Relaxed structures from a DFT study of F on P's site in GaP (F-43m)

They can include metastable forms and reference structures, such as a clean host or a free molecule. Learned potentials proposed many of the starting structures, and made any amorphous part.

A periodic cell (FGa27P26, charge -2), relaxed in r2SCAN with forces of up to 0.42 eV/Å left:
54
Lattice="-8.178 0 8.178 0 8.178 8.178 -8.178 8.178 0" pbc="T T T"
Ga -7.893 10.165 2.433
Ga -8.208 5.468 2.76
Ga -5.775 8.566 2.796
P -9.495 9.439 4.044
P -4.063 4.106 4.054
P -6.829 6.795 4.13
Ga -2.588 2.747 5.311
Ga -5.45 5.446 5.441
Ga -8.216 8.103 5.505
P -12.098 9.534 6.643
P -6.825 4.068 6.815
P -4.093 6.801 6.827
P -6.828 9.524 6.82
P -9.504 12.28 6.788
P -9.564 6.756 6.89
Ga -5.221 2.79 7.912
Ga -10.904 2.781 8.204
Ga -13.669 5.579 8.212
Ga -10.948 8.168 8.213
Ga -5.463 8.171 8.195
Ga -8.174 10.91 8.184
Ga -10.892 13.614 8.18
Ga -8.219 5.364 8.254
Ga -8.213 0.409 8.501
F -14.192 9.348 8.529
P -12.277 12.215 9.542
P -9.472 3.962 9.645
P -6.818 6.772 9.553
P -12.397 6.972 9.632
P -9.542 9.537 9.551
P -4.087 9.527 9.558
P -6.828 12.296 9.556
P -9.568 14.976 9.55
Ga -10.915 5.501 10.828
Ga -8.18 8.162 10.911
Ga -5.457 10.911 10.9
Ga -13.695 13.532 10.942
Ga -10.95 16.279 10.938
Ga -10.914 10.87 10.95
P -15.08 12.121 12.191
P -9.543 6.804 12.269
P -12.259 9.546 12.346
P -6.82 9.539 12.273
P -9.564 12.269 12.293
P -12.332 14.929 12.288
Ga -10.892 8.18 13.637
Ga -8.217 10.879 13.643
Ga -13.643 10.953 13.641
Ga -16.283 13.659 13.621
Ga -10.947 13.614 13.678
Ga -13.662 16.336 13.669
P -9.597 9.556 15.004
P -12.33 12.305 15.066
P -15.088 15.127 15.102

A periodic cell (FGa27P26, charge -1, atomic moments summing to 0.6 μB), relaxed in r2SCAN with forces of up to 0.36 eV/Å left:
54
Lattice="-8.178 0 8.178 0 8.178 8.178 -8.178 8.178 0" pbc="T T T"
Ga -2.728 2.755 0.032
Ga -7.95 10.349 2.523
Ga -5.455 2.73 2.729
Ga -5.708 8.436 2.745
Ga -8.203 5.451 2.757
P -4.077 4.103 4.071
P -6.857 6.817 4.12
P -9.524 9.454 4.081
Ga -2.626 2.752 5.352
Ga -5.445 5.475 5.428
Ga -8.228 8.123 5.523
Ga -5.468 10.926 5.466
P -12.134 9.531 6.679
P -6.813 4.09 6.795
P -4.085 6.81 6.822
P -6.832 9.523 6.832
P -9.524 12.276 6.809
P -9.573 6.755 6.892
Ga -5.249 2.797 7.936
Ga -8.193 5.383 8.235
Ga -13.657 5.519 8.208
Ga -10.935 8.179 8.209
Ga -5.457 8.171 8.188
Ga -8.179 10.908 8.185
Ga -10.885 13.641 8.183
Ga -8.162 0.243 8.389
F -14.314 9.394 8.609
P -6.816 6.79 9.548
P -12.266 12.233 9.536
P -9.461 3.969 9.622
P -12.369 6.927 9.599
P -9.54 9.538 9.55
P -4.098 9.524 9.562
P -6.83 12.278 9.561
P -9.553 15 9.579
Ga -10.905 5.478 10.868
Ga -8.176 8.171 10.906
Ga -10.911 10.882 10.928
Ga -13.681 13.557 10.917
Ga -10.96 16.306 10.951
P -15.053 12.142 12.196
P -9.54 6.819 12.272
P -6.818 9.54 12.271
P -12.278 9.55 12.3
P -9.565 12.261 12.289
P -12.331 14.93 12.291
Ga -10.897 8.189 13.641
Ga -8.191 10.895 13.633
Ga -16.327 13.633 13.619
Ga -10.939 13.614 13.668
Ga -13.653 16.348 13.653
P -9.552 9.565 15.015
P -12.307 12.281 15.044
P -15.046 15.074 15.068

A periodic cell (FGa27P26, charge -4), relaxed in r2SCAN with forces of up to 0.32 eV/Å left:
54
Lattice="-8.178 0 8.178 0 8.178 8.178 -8.178 8.178 0" pbc="T T T"
Ga -8.044 8.429 0.431
Ga -5.889 8.435 2.598
Ga -5.446 2.723 2.731
P -9.334 9.502 3.875
P -4.038 4.091 4.052
P -6.813 6.706 4.129
Ga -10.711 10.837 5.254
Ga -8.19 8.109 5.415
Ga -5.442 5.374 5.475
Ga -13.556 8.241 5.543
P -12.112 9.687 6.658
P -9.572 6.815 6.834
P -4.093 6.795 6.813
P -6.826 9.517 6.796
P -9.505 12.267 6.76
P -6.842 4.057 6.876
Ga -10.996 8.242 8.104
Ga -10.86 2.764 8.203
Ga -8.263 5.421 8.196
Ga -13.635 5.543 8.184
Ga -5.466 8.16 8.189
Ga -8.185 10.902 8.171
Ga -10.94 13.543 8.155
F -13.88 9.271 8.37
Ga -6.053 2.913 8.773
P -9.569 9.539 9.54
P -6.815 12.272 9.541
P -9.595 14.878 9.526
P -9.509 4.05 9.637
P -6.83 6.782 9.562
P -12.365 6.956 9.574
P -4.07 9.516 9.55
P -12.326 12.222 9.566
Ga -15.896 10.409 10.442
Ga -10.946 5.522 10.816
Ga -8.19 8.185 10.918
Ga -8.231 13.587 10.944
Ga -10.87 16.284 10.908
Ga -10.986 10.845 10.953
Ga -13.641 13.596 10.99
P -15.079 12.233 12.241
P -9.553 6.818 12.279
P -12.357 9.473 12.274
P -6.812 9.541 12.3
P -9.578 12.198 12.309
P -12.281 14.994 12.3
Ga -10.902 8.243 13.631
Ga -13.651 10.943 13.591
Ga -8.225 10.849 13.72
Ga -10.931 13.607 13.66
Ga -16.27 13.7 13.668
P -12.302 12.257 15.034
P -9.541 9.47 15.092
P -15.024 15.127 15.088

A periodic cell (FGa27P26, charge -3, atomic moments summing to 0.5 μB), relaxed in r2SCAN with forces of up to 0.37 eV/Å left:
54
Lattice="-8.178 0 8.178 0 8.178 8.178 -8.178 8.178 0" pbc="T T T"
Ga -8.128 8.507 0.386
Ga -5.452 2.734 2.721
Ga -5.84 8.512 2.696
P -4.064 4.12 4.048
P -9.44 9.462 3.979
P -6.835 6.777 4.132
Ga -2.55 2.75 5.265
Ga -5.463 5.444 5.443
Ga -8.221 8.109 5.475
Ga -13.652 8.165 5.498
P -12.067 9.556 6.614
P -6.83 4.06 6.822
P -4.091 6.802 6.819
P -6.833 9.523 6.807
P -9.506 12.289 6.784
P -9.562 6.76 6.877
Ga -5.189 2.823 7.896
Ga -10.874 2.776 8.211
Ga -13.657 5.568 8.205
Ga -10.951 8.169 8.202
Ga -5.463 8.172 8.185
Ga -8.176 10.912 8.175
Ga -10.911 13.6 8.189
Ga -8.223 5.367 8.258
F -14.112 9.38 8.475
P -9.544 9.536 9.55
P -9.597 14.945 9.549
P -6.82 6.783 9.555
P -12.399 6.976 9.622
P -4.085 9.523 9.556
P -12.286 12.21 9.559
P -6.832 12.295 9.556
P -9.468 3.985 9.662
Ga -15.978 10.216 10.509
Ga -10.925 5.514 10.792
Ga -8.193 8.155 10.924
Ga -8.228 13.635 10.947
Ga -10.932 16.284 10.937
Ga -10.938 10.844 10.963
Ga -13.706 13.539 10.956
P -15.103 12.164 12.207
P -9.554 6.799 12.281
P -12.311 9.503 12.31
P -6.82 9.539 12.276
P -9.573 12.239 12.304
P -12.323 14.937 12.287
Ga -10.889 8.21 13.637
Ga -13.653 10.952 13.606
Ga -16.255 13.683 13.647
Ga -8.226 10.853 13.671
Ga -10.951 13.603 13.68
P -9.562 9.51 15.057
P -12.325 12.277 15.06
P -15.073 15.137 15.114

A periodic cell (FGa27P26, charge -1, atomic moments summing to 0.6 μB), relaxed in r2SCAN with forces of up to 0.13 eV/Å left:
54
Lattice="-8.178 0 8.178 0 8.178 8.178 -8.178 8.178 0" pbc="T T T"
Ga -2.784 5.477 2.725
P -6.866 6.769 4.048
P -9.515 9.544 4.049
P -4.112 4.068 4.087
Ga -5.469 5.48 5.413
Ga -8.186 8.136 5.424
Ga -5.447 10.809 5.397
Ga -2.742 2.719 5.455
Ga -0.014 5.481 5.496
P -6.866 4.115 6.761
P -9.581 6.799 6.79
P -4.091 6.807 6.803
P -6.839 9.501 6.807
P -9.551 12.25 6.822
P -12.325 9.54 6.857
Ga -5.432 2.923 8.144
Ga -5.429 13.538 8.141
Ga -8.205 5.46 8.162
Ga -2.698 5.484 8.177
Ga -10.948 8.133 8.184
Ga -5.462 8.151 8.17
Ga -2.689 10.808 8.153
Ga -8.199 10.869 8.178
Ga -15.997 8.225 8.548
P -9.607 4.116 9.504
P -12.325 6.774 9.51
P -6.831 6.793 9.543
P -9.566 9.495 9.535
P -4.097 9.501 9.548
P -6.832 12.218 9.54
F -14.979 10.742 9.569
P -12.226 12.297 9.574
P -9.507 14.956 9.568
Ga -14.021 8.21 10.535
Ga -8.226 2.924 10.938
Ga -8.206 8.145 10.914
Ga -10.97 10.81 10.923
Ga -5.471 10.869 10.906
Ga -8.235 13.534 10.941
Ga -13.631 13.638 10.916
Ga -10.889 16.317 10.891
P -12.415 9.404 12.13
P -9.572 6.799 12.282
P -6.825 9.496 12.275
P -9.583 12.154 12.295
P -14.975 12.299 12.322
P -12.256 14.981 12.288
Ga -10.923 8.244 13.626
Ga -10.923 13.558 13.629
Ga -8.217 10.808 13.68
Ga -13.655 16.312 13.656
P -12.258 12.153 14.968
P -14.979 14.956 15.042
P -9.422 9.399 15.126

A periodic cell (FGa27P26, charge -1, atomic moments summing to 0.6 μB), relaxed in r2SCAN with forces of up to 0.16 eV/Å left:
54
Lattice="-8.178 0 8.178 0 8.178 8.178 -8.178 8.178 0" pbc="T T T"
Ga -5.829 8.235 2.409
Ga -2.798 5.494 2.753
P -4.113 4.08 4.125
P -6.855 6.799 4.072
P -9.513 9.551 4.071
Ga -5.484 5.498 5.439
Ga -5.43 10.817 5.43
Ga -8.181 8.158 5.455
Ga -10.926 10.893 5.485
Ga -8.19 13.665 5.529
P -6.864 4.135 6.793
P -9.583 6.832 6.832
P -4.087 6.813 6.83
P -6.833 9.519 6.839
P -12.339 9.549 6.895
P -9.562 12.256 6.851
Ga -5.435 2.945 8.169
Ga -8.211 5.481 8.197
Ga -10.958 8.159 8.234
Ga -5.456 8.162 8.198
Ga -2.681 10.82 8.178
Ga -8.198 10.886 8.212
Ga -5.429 13.56 8.169
Ga -10.883 13.668 8.222
Ga -15.992 8.247 8.595
P -9.618 4.135 9.543
F -15.059 10.775 9.525
P -12.342 6.798 9.558
P -6.836 6.819 9.579
P -9.572 9.521 9.579
P -4.094 9.518 9.577
P -6.834 12.245 9.576
P -12.237 12.298 9.613
P -9.508 14.974 9.59
Ga -5.473 10.883 10.938
Ga -10.892 16.326 10.919
Ga -8.236 2.943 10.97
Ga -8.214 8.167 10.958
Ga -10.981 10.818 10.981
Ga -8.241 13.562 10.98
Ga -13.637 13.658 10.952
P -12.395 9.394 12.19
P -9.579 6.808 12.322
P -6.831 9.52 12.318
P -9.583 12.174 12.332
P -12.263 15 12.325
P -14.974 12.298 12.353
Ga -10.91 8.254 13.674
Ga -8.231 10.823 13.728
Ga -10.921 13.584 13.671
Ga -13.67 16.321 13.696
P -12.258 12.169 15.006
P -14.998 14.97 15.082
P -9.426 9.396 15.159

A periodic cell (FGa27P26, charge -2), relaxed in r2SCAN with forces of up to 0.11 eV/Å left:
54
Lattice="-8.178 0 8.178 0 8.178 8.178 -8.178 8.178 0" pbc="T T T"
P -4.089 4.064 4.085
P -6.819 6.778 4.058
P -9.502 9.517 4.063
Ga -5.468 5.461 5.421
Ga -8.158 8.11 5.433
Ga -5.434 10.804 5.39
Ga -10.896 10.891 5.453
P -6.849 4.076 6.766
P -9.557 6.775 6.797
P -4.076 6.8 6.786
P -12.283 9.517 6.848
P -6.821 9.495 6.812
P -9.533 12.255 6.822
Ga -5.418 2.874 8.133
Ga -2.671 10.79 8.126
Ga -8.188 5.421 8.165
Ga -10.92 8.109 8.199
Ga -5.441 8.131 8.163
Ga -8.175 10.879 8.177
Ga -10.849 13.682 8.184
Ga -15.947 8.413 8.572
P -9.585 4.075 9.506
P -12.302 6.785 9.54
P -6.815 6.772 9.539
P -9.541 9.495 9.531
P -4.085 9.494 9.541
P -6.811 12.235 9.54
P -12.204 12.285 9.547
P -9.47 15.009 9.539
F -14.87 10.862 9.657
Ga -14.015 8.295 10.532
Ga -8.21 2.873 10.934
Ga -10.932 5.464 10.886
Ga -8.188 8.133 10.912
Ga -10.964 10.801 10.923
Ga -5.452 10.872 10.899
Ga -13.616 13.602 10.911
Ga -8.214 13.578 10.931
Ga -10.878 16.303 10.886
P -12.421 9.386 12.114
P -9.564 6.8 12.278
P -6.809 9.494 12.269
P -9.561 12.161 12.273
P -14.981 12.289 12.325
P -12.246 14.96 12.282
Ga -10.931 8.286 13.599
Ga -10.907 13.543 13.628
Ga -8.226 10.792 13.678
Ga -16.347 13.678 13.683
Ga -13.642 16.3 13.654
P -12.258 12.157 14.972
P -9.428 9.36 15.098
P -14.99 15.003 15.058
Ga -13.597 13.58 16.318

A periodic cell (FGa27P26, charge -3, atomic moments summing to 0.5 μB), relaxed in r2SCAN with forces of up to 0.26 eV/Å left:
54
Lattice="-8.178 0 8.178 0 8.178 8.178 -8.178 8.178 0" pbc="T T T"
Ga -0.144 3.041 2.949
P -4.088 4.087 4.096
P -6.789 6.771 4.065
P -9.476 9.518 4.053
Ga -13.547 8.128 5.418
Ga -8.126 8.108 5.429
Ga -10.855 10.897 5.425
Ga -5.493 5.438 5.482
P -6.81 4.017 6.824
P -9.527 6.761 6.785
P -4.078 6.799 6.808
P -12.202 9.53 6.751
P -6.811 9.515 6.815
P -9.548 12.292 6.842
Ga -13.559 5.418 8.144
Ga -10.901 8.129 8.129
Ga -8.161 5.394 8.156
Ga -5.437 8.142 8.177
Ga -13.943 10.519 8.208
Ga -8.18 10.899 8.18
Ga -10.932 13.625 8.262
Ga -15.705 8.537 8.468
P -12.382 12.135 9.447
P -9.611 4.124 9.535
P -12.265 6.815 9.518
P -6.819 6.776 9.544
P -9.559 9.514 9.524
P -4.063 9.513 9.542
P -6.799 12.264 9.533
P -9.44 15.03 9.475
F -15.017 10.885 10.015
Ga -13.978 8.282 10.51
Ga -10.833 16.288 10.842
Ga -10.949 5.51 10.904
Ga -8.184 8.169 10.907
Ga -11.021 10.851 10.875
Ga -5.447 10.889 10.902
Ga -13.617 13.549 10.879
Ga -8.22 13.625 10.915
P -12.426 9.419 12.122
P -9.556 12.158 12.223
P -12.218 14.937 12.213
P -9.572 6.855 12.302
P -6.797 9.511 12.278
P -15 12.407 12.444
Ga -10.956 8.313 13.632
Ga -13.616 10.845 13.574
Ga -10.878 13.549 13.59
Ga -8.22 10.844 13.676
Ga -8.182 5.606 13.773
P -12.229 12.179 14.974
P -9.41 9.387 15.089
P -14.895 15.06 15.058
Ga -10.823 10.804 16.31

A periodic cell (FGa27P26, charge -3, atomic moments summing to 0.5 μB), relaxed in r2SCAN with forces of up to 0.19 eV/Å left:
54
Lattice="-8.178 0 8.178 0 8.178 8.178 -8.178 8.178 0" pbc="T T T"
Ga -8.044 10.454 2.44
Ga -8.192 5.419 2.773
P -4.057 4.074 4.068
P -6.825 6.82 4.068
P -9.58 9.491 4.14
Ga -5.431 5.511 5.37
Ga -8.211 8.1 5.462
Ga -10.902 10.882 5.474
P -6.799 4.121 6.699
P -9.556 6.737 6.842
P -4.035 6.831 6.769
P -6.811 9.492 6.792
P -9.491 12.266 6.796
P -12.277 9.499 6.86
Ga -5.216 3.031 7.996
Ga -13.599 5.451 8.149
Ga -8.177 5.352 8.187
Ga -10.919 8.091 8.235
Ga -5.428 8.143 8.159
Ga -8.156 10.877 8.17
Ga -10.754 13.747 8.16
Ga -16.077 8.513 8.693
F -14.605 11.003 9.433
P -6.784 6.74 9.523
P -9.517 9.492 9.54
P -4.062 9.49 9.547
P -6.805 12.25 9.547
P -12.081 12.368 9.525
P -9.484 3.963 9.558
P -12.3 6.792 9.587
P -9.465 15.039 9.596
Ga -14.044 8.381 10.591
Ga -10.853 5.418 10.829
Ga -8.152 8.107 10.899
Ga -10.931 10.822 10.919
Ga -5.434 10.873 10.896
Ga -13.636 13.517 10.914
Ga -10.916 16.282 10.963
P -12.366 9.409 12.134
P -15.051 12.116 12.175
P -9.524 6.772 12.262
P -6.795 9.492 12.27
P -9.541 12.181 12.286
P -12.299 14.917 12.301
Ga -13.618 10.838 13.532
Ga -10.873 8.282 13.566
Ga -16.252 13.609 13.599
Ga -8.201 10.8 13.675
Ga -10.924 13.54 13.652
Ga -13.668 16.275 13.681
P -12.287 12.161 14.991
P -9.446 9.395 15.081
P -15.038 15.023 15.087
Ga -10.836 10.835 16.317

A periodic cell (FGa27P26, charge -2), relaxed in r2SCAN with forces of up to 0.13 eV/Å left:
54
Lattice="-8.178 0 8.178 0 8.178 8.178 -8.178 8.178 0" pbc="T T T"
Ga -2.789 5.495 2.744
P -4.114 4.083 4.119
P -6.849 6.807 4.083
P -9.526 9.528 4.101
Ga -5.49 5.491 5.445
Ga -5.441 10.812 5.436
Ga -8.181 8.126 5.478
Ga -10.926 10.899 5.484
Ga -8.191 13.682 5.531
P -6.862 4.102 6.788
P -9.578 6.787 6.841
P -4.097 6.816 6.829
P -12.309 9.526 6.883
P -6.838 9.507 6.854
P -9.558 12.261 6.852
Ga -5.433 2.894 8.16
Ga -8.207 5.425 8.205
Ga -10.941 8.128 8.239
Ga -5.464 8.143 8.21
Ga -2.694 10.807 8.17
Ga -8.2 10.886 8.213
Ga -5.439 13.598 8.177
Ga -10.876 13.686 8.22
Ga -15.967 8.411 8.599
P -9.619 4.1 9.552
P -12.34 6.821 9.579
P -6.832 6.774 9.578
P -9.559 9.507 9.577
P -4.104 9.507 9.582
F -15.001 10.913 9.583
P -6.835 12.249 9.573
P -12.227 12.286 9.589
P -9.499 15.016 9.571
Ga -14.036 8.36 10.581
Ga -8.199 8.143 10.947
Ga -5.475 10.886 10.935
Ga -13.64 13.601 10.948
Ga -10.899 16.311 10.924
Ga -8.24 2.891 10.981
Ga -10.976 10.816 10.971
Ga -8.238 13.594 10.966
P -12.411 9.4 12.175
P -9.581 6.816 12.314
P -6.825 9.506 12.305
P -9.578 12.178 12.317
P -12.271 14.967 12.312
P -14.995 12.285 12.364
Ga -10.929 8.298 13.66
Ga -8.238 10.807 13.713
Ga -10.926 13.564 13.663
Ga -13.66 16.307 13.685
P -12.273 12.178 15.011
P -15.012 15.006 15.081
P -9.434 9.385 15.151

A periodic cell (FGa27P26, charge -3, atomic moments summing to 0.5 μB), relaxed in r2SCAN with forces of up to 0.39 eV/Å left:
54
Lattice="-8.178 0 8.178 0 8.178 8.178 -8.178 8.178 0" pbc="T T T"
Ga -5.465 2.715 2.755
Ga -8.217 5.461 2.768
Ga -2.831 5.548 2.753
Ga -0.201 3.063 2.978
P -4.112 4.096 4.124
P -6.791 6.807 4.083
P -9.512 9.531 4.094
Ga -5.457 10.837 5.442
Ga -5.525 5.435 5.512
Ga -8.141 8.124 5.453
Ga -10.894 10.906 5.466
Ga -0.021 5.593 5.608
P -9.523 6.76 6.811
P -4.103 6.793 6.848
P -12.225 9.511 6.787
P -6.814 4 6.879
P -6.832 9.513 6.858
P -9.559 12.286 6.862
Ga -13.589 5.419 8.169
Ga -8.183 5.378 8.198
Ga -10.9 8.125 8.155
Ga -5.464 8.133 8.214
Ga -2.685 10.821 8.176
Ga -8.199 10.9 8.21
Ga -13.921 10.499 8.294
Ga -10.94 13.619 8.286
Ga -15.794 8.531 8.472
P -12.312 6.849 9.528
P -12.381 12.135 9.506
P -9.463 15.045 9.514
P -9.676 4.158 9.574
P -6.84 6.766 9.578
P -9.565 9.511 9.555
P -4.096 9.512 9.575
P -6.817 12.261 9.562
F -15.164 10.994 9.889
Ga -13.982 8.385 10.522
Ga -8.205 8.158 10.938
Ga -11.007 10.851 10.928
Ga -13.641 13.544 10.913
Ga -10.864 16.303 10.882
P -12.421 9.433 12.179
P -12.238 14.932 12.242
P -9.594 6.85 12.331
P -6.816 9.508 12.295
P -9.559 12.18 12.267
P -15.016 12.382 12.464
Ga -10.891 13.562 13.626
Ga -13.576 16.306 13.619
Ga -10.968 8.305 13.678
Ga -8.218 10.852 13.707
P -12.249 12.189 14.996
P -9.44 9.416 15.124
P -14.923 15.049 15.071

A periodic cell (FGa27P26, charge -4), relaxed in r2SCAN with forces of up to 0.26 eV/Å left:
54
Lattice="-8.178 0 8.178 0 8.178 8.178 -8.178 8.178 0" pbc="T T T"
Ga -7.971 8.414 0.546
Ga -6 8.436 2.533
Ga -5.457 2.735 2.733
P -9.383 9.508 3.919
P -4.069 4.13 4.054
P -6.861 6.748 4.14
Ga -2.519 2.746 5.233
Ga -8.23 8.124 5.446
Ga -5.483 5.446 5.456
Ga -13.629 8.158 5.508
P -12.051 9.582 6.596
P -6.849 4.064 6.841
P -4.094 6.814 6.817
P -6.84 9.523 6.803
P -9.513 12.301 6.785
P -9.563 6.766 6.854
Ga -5.187 2.859 7.892
Ga -10.835 2.75 8.225
Ga -13.638 5.53 8.183
Ga -10.959 8.164 8.179
Ga -5.459 8.18 8.185
Ga -8.186 10.912 8.173
Ga -10.929 13.601 8.2
Ga -8.239 5.39 8.267
F -14.026 9.386 8.413
P -9.559 9.531 9.549
P -6.824 6.8 9.56
P -12.403 6.963 9.589
P -4.081 9.525 9.569
P -12.299 12.21 9.57
P -6.839 12.287 9.56
P -9.619 14.911 9.571
P -9.509 4.049 9.677
Ga -15.871 10.443 10.407
Ga -10.954 5.551 10.794
Ga -8.207 8.161 10.939
Ga -10.904 16.296 10.948
Ga -10.988 10.803 10.976
Ga -13.704 13.563 10.965
Ga -8.259 13.6 10.97
P -12.41 9.433 12.239
P -15.108 12.226 12.241
P -9.578 6.825 12.302
P -6.82 9.534 12.297
P -9.584 12.174 12.321
P -12.296 14.941 12.293
Ga -10.903 8.294 13.646
Ga -13.661 10.929 13.572
Ga -8.241 10.809 13.732
Ga -10.944 13.57 13.679
Ga -16.257 13.715 13.665
P -12.309 12.223 15.05
P -15.044 15.12 15.111
P -9.495 9.43 15.162

A periodic cell (FGa64P63, charge -2), relaxed in r2SCAN with forces of up to 0.15 eV/Å left:
128
Lattice="-10.904 0 10.904 0 10.904 10.904 -10.904 10.904 0" pbc="T T T"
Ga -0.104 0.342 0.311
Ga -10.583 12.762 2.401
Ga -8.181 5.468 2.722
Ga -10.927 8.189 2.752
Ga -8.484 11.239 2.828
P -4.051 4.081 4.055
P -6.805 6.836 4.07
P -9.553 9.511 4.13
P -12.227 12.166 4.055
Ga -8.174 2.731 5.448
Ga -5.418 5.462 5.399
Ga -13.53 13.614 5.355
Ga -10.915 5.451 5.464
Ga -8.181 8.174 5.451
Ga -10.937 10.834 5.488
P -14.904 12.259 6.726
P -6.779 4.103 6.776
P -9.533 6.805 6.819
P -4.074 6.812 6.802
P -6.81 9.536 6.816
P -9.544 12.25 6.802
P -12.233 14.984 6.781
P -12.287 9.491 6.87
Ga -5.325 2.748 8.054
Ga -13.579 16.367 8.147
Ga -13.646 5.442 8.202
Ga -8.166 5.453 8.154
Ga -10.909 8.133 8.212
Ga -16.38 8.188 8.202
Ga -5.444 8.179 8.174
Ga -19.113 10.919 8.233
Ga -13.642 10.894 8.19
Ga -8.185 10.901 8.173
Ga -10.892 13.62 8.164
Ga -5.458 13.637 8.187
P -17.554 12.287 9.38
P -9.541 4.109 9.505
P -6.804 6.805 9.536
P -9.541 9.525 9.546
P -4.083 9.536 9.541
P -12.266 12.267 9.539
P -6.817 12.255 9.546
P -14.953 15.006 9.51
P -9.545 14.993 9.546
P -12.249 17.736 9.535
P -12.263 6.775 9.578
P -15.017 9.55 9.571
Ga -7.93 2.859 10.627
Ga -13.609 2.769 10.919
Ga -16.379 5.492 10.914
Ga -13.64 8.167 10.907
Ga -8.181 8.158 10.909
Ga -19.128 8.301 10.946
Ga -16.404 10.922 10.935
Ga -10.906 10.9 10.902
Ga -5.443 10.902 10.914
Ga -13.624 13.635 10.903
Ga -8.176 13.631 10.904
Ga -16.345 16.339 10.898
Ga -10.897 16.372 10.911
Ga -13.631 19.07 10.912
Ga -10.93 5.379 10.963
F -19.701 12.275 11.27
P -12.138 3.922 12.338
P -15.005 6.833 12.289
P -9.538 6.786 12.269
P -12.262 9.534 12.267
P -6.817 9.526 12.269
P -14.988 12.273 12.267
P -9.541 12.263 12.271
P -4.07 12.25 12.272
P -17.704 14.976 12.269
P -12.266 15.003 12.274
P -6.817 14.993 12.273
P -15.007 17.698 12.261
P -9.55 17.743 12.28
P -12.308 20.409 12.282
P -17.87 9.725 12.35
Ga -13.553 5.393 13.559
Ga -10.897 8.16 13.628
Ga -16.423 8.273 13.589
Ga -13.63 10.901 13.629
Ga -8.173 10.899 13.634
Ga -10.904 13.632 13.633
Ga -5.434 13.62 13.618
Ga -13.642 16.354 13.643
Ga -16.39 19.037 13.638
Ga -16.36 13.604 13.655
Ga -19.139 16.274 13.657
Ga -13.659 21.739 13.665
P -20.512 14.813 14.861
P -12.252 6.784 14.979
P -14.991 9.542 14.992
P -9.538 9.535 14.993
P -12.267 12.267 14.995
P -6.81 12.268 14.995
P -15.002 14.99 15.005
P -9.544 15.003 14.995
P -17.754 17.674 14.99
P -12.282 17.711 15.009
P -15.044 20.395 15.014
P -17.697 12.277 15.05
Ga -13.609 8.165 16.336
Ga -19.093 13.666 16.339
Ga -21.742 16.287 16.275
Ga -16.346 10.915 16.361
Ga -10.901 10.903 16.36
Ga -13.638 13.625 16.367
Ga -16.378 16.345 16.375
Ga -19.084 19.067 16.367
Ga -13.654 19.061 16.382
Ga -16.368 21.795 16.368
P -12.264 9.54 17.719
P -14.997 12.263 17.735
P -9.537 12.274 17.718
P -12.277 14.992 17.729
P -20.465 17.728 17.727
P -15.018 17.708 17.746
P -17.749 20.452 17.744
P -17.743 15.004 17.753
Ga -13.623 10.914 19.081
Ga -10.918 13.616 19.087
Ga -19.091 16.395 19.106
Ga -21.769 19.168 19.147
P -12.312 12.289 20.429
P -15.025 15.005 20.472
P -17.766 17.781 20.494
P -20.537 20.618 20.59
